Simulation summary

optB88-vdW run on cubic MoRuSi (F-43m), fixed MoCoSi cell (remark: without LO-TO splitting) finished: highest Γ-point phonon frequency = 383 1/cm
PET-OMat-S (machine-learned potential) run on eta2-AlCu, biaxial ε_∥ = +0.8%, (100) plane finished: average volume per atom = 14 Å³/atom [observed: unstrained AlCu (C2/m): volume = 14.03 Å³/atom (diffraction)]
PBEsol run on Cd2SSe (R3m), +1% biaxial strain in the (0001) plane finished: calculated smallest direct gap = 0.612 eV
revPBE run on β-LiAl (Fd-3m), biaxial ε_∥ = +1.5%, (001) plane finished: density of states within about 0.2 eV of the Fermi energy = 0.181 states/eV per atom, Fermi velocity averaged over the Fermi surface = 5.753 10⁵ m/s, energy relative to the unstrained structure = 1.527 meV/atom, average in-plane stress (σ_xx + σ_yy)/2 (tensile > 0) = 1.026 GPa
r2SCAN run on orthorhombic MgSiN2 (Pna21), +1% biaxial strain in the (010) plane finished: directionally averaged hole effective mass (harmonic mean) = 1.433 m₀, energy relative to the unstrained structure = 2.012 meV/atom, average in-plane stress (σ_xx + σ_yy)/2 (tensile > 0) = 3.054 GPa
r2SCAN run on orthorhombic TlAsI₄ (Cmmm) finished: calculated E_gap = 0.5 eV
PBE run on monoclinic MgCdZn₂S₄ (Pm) finished: calculated E_gap = 1.9 eV
PET-OMat-S (machine-learned potential) run on ZrPtSi2 (Pmn21), -1.2% biaxial strain in the (010) plane finished: average volume per atom = 16 Å³/atom
r2SCAN run on HfSnS4 (I-4m2) finished: a = 4.995 Å, unit-cell parameter c = 12.18 Å, ρ = 4.650 g/cm3, mean nearest-neighbour distance = 2.511 Å
PBE run on GeSb₂SeTe₃, 2D slab, uniaxially strained in-plane by +2.4%, normal to a shortest lattice vector finished: energy relative to the unstrained structure = 2.901 meV/atom, in-plane uniaxial stress (+ tensile, − compressive) = 1.770 N/m
LDA run on Cr3Si-type Nb₃Al (remark: doubtful: the average over energy may be far from the value at the Fermi level itself, and can even change the other way) finished: density of states within about 0.2 eV of the Fermi energy = 1.603 states/eV per atom
WC run on dolomite CaMgC2O6 (R-3), -2.4% biaxial strain in the (0001) plane finished: calculated E_gap = 5.0 eV
r2SCAN run on monoclinic CoPd (C2/m) finished: magnetization M = 1.2 μB per atom [observed: CoPd (phase not stated): saturation moment per atom = 1.16 μB]
vdW-DF-cx run on rhombohedral Li₂TaNbO₆ (R3) finished: directionally averaged hole effective mass (harmonic mean) = 1.978 m₀
PBE0@PBE run on trigonal MgZn₃O₄ (P3m1), uniaxial strain ∥ [0001]: -3% finished: calculated smallest direct gap = 3.797 eV [observed: Mg0.25Zn0.75O (alloy, wurtzite, P63mc): band gap = 3.8 eV (film, 300 K, optical absorption)]
mBJ run on orthorhombic InAl₂PAs₂ (Imm2) finished: calculated E_gap = 1.9 eV